1. Al (Fm-3m), at 1.5 GPa: r2SCAN+D4 volume 15.4 Å3/atom; vs experimental value: Al (Fm-3m) at ambient pressure: volume 16.41 Å³/atom (diffraction)
2. WNbB4 (P-6m2): PET-OMat-S (machine-learned potential) (remark: without LO-TO splitting) highest Γ-point phonon frequency 883 cm⁻¹
3. IrNi3Si2 (P-3m1): SevenNet-0 (machine-learned potential) volume 11.7 Å3/atom
4. Mo (P63/mmc): DFT (PBEsol) mass density 10.19 g/cm3, average nearest-neighbor distance 2.733 Å, cell parameter a 2.733 Å, cell length c 4.833 Å, minimum distance from Mo to any other atom 2.733 Å; vs experimental value: Mo (cubic, Im-3m): density 10.2 g/cm³
5. B2 ZnEr, -2% uniaxial strain along [110]: DFT (PBEsol) mass density 9.064 g/cm3, average nearest-neighbor distance 3.007 Å, distance from erbium to the closest atom in its first coordination shell 3.007 Å, distance from Er to its farthest first-shell neighbor 3.044 Å, mean lateral strain ε_lat 0.448 %
6. ZnO (P6_422): DFT (PBE) mass density 6.081 g/cm3, average nearest-neighbor distance 2.035 Å, cell parameter a 3.175 Å, cell length c 7.637 Å, average O-site bond length (4 nearest neighbors) 2.035 Å; vs experimental value: ZnO (P63mc): density 5.61 g/cm³ (bulk)
7. TiZrBa2O6 (Fm-3m), +1% biaxial strain in the (001) plane: SCAN volume 13.9 Å3/atom
8. SnTiSrBaO6 (F-43m), on the lattice of BaSrZrSnO6: DFT (PBE) (remark: doubtful) directionally averaged hole effective mass (harmonic mean) 1.225 m0
9. rutile SnO2 (P42/mnm), +3.6% biaxial strain in the (001) plane: LAK E_strained − E_unstrained 28.69 meV atom⁻¹, average in-plane normal stress (+ tensile, − compressive) 10.07 GPa
10. AlPbCuAs2 (Pmmm): DFT-LDA DOS near EF (about ±0.2 eV) 0.358 states/eV per atom
11. NbTiCl6 (Fm-3m), on the lattice of ZrNbCl6: DFT (PBEsol) average nearest-neighbor distance 2.438 Å, average Ti-site bond length (6 nearest neighbors) 2.437 Å
12. In3BP4 (Pm): DFT (PBE) volume 22.2 Å3/atom